Calculated properties

PBEsol predicts that tetragonal SrMgSe2 (strontium magnesium selenide) in P4/mmm has a V/N of 25.7 Å³ per atom.

LDA gives P substituting for O (next to 1 Si) in sillimanite (Al2SiO5) in Pnma (1 in 20) a calculated widest band gap in the vicinity of the Fermi level of 2.303 eV and a calculated energy gap between occupied and unoccupied states of 0.275 eV. In the lab, undoped Al2SiO5 (Pnma) shows a band gap of 9.1 eV (single crystal, XPS valence edge plus core-level electron energy loss onset).

PBEsol gives cubic Ti-Ag compound Ti3Ag in Pm-3m a V/N of 16.4 Å³ per atom. As measured, Ti3Ag (P4/mmm) has a volume of 17.31 Å³/atom (diffraction).

MACE-MPA-0 (machine-learned potential) gives the neutral Li_i defect in orthorhombic LiC (lithium carbide) in Immm (32-atom simulation cell, Li-rich chemical potentials) an E_f of -0.80 eV.

PET-OMat-S (machine-learned potential) predicts that the (010) surface of PtGe2 in Pnnm (15.5 Å film) has a γ_surf of 0.91 J/m2.

WC gives the (110) surface of zinc-blende GaAs in F-43m (8.0 Å film) an electron affinity of 3.86 eV. As measured, it has an electron affinity of 4.07 eV (single crystal, (110) face, photoelectric threshold minus gap).

PBEsol gives orthorhombic Mn-Fe-Co-Ni compound MnFeCo2Ni4 in Pmm2 a DOS within ~0.4 eV of EF of 1.023 states/eV per atom, a spin polarization around the Fermi energy of -10.63 % and a largest local spin magnetic moment μ_spin of 2.908 Bohr magnetons.

PBEsol predicts that the (100) surface of CuCrF4 in Cmmm (13.5 Å film) has a DOS within ~0.2 eV of EF of 0.483 states/eV per atom, a spin polarization around the Fermi energy of 64.13 % and a largest local spin magnetic moment μ_spin of 3.409 Bohr magnetons.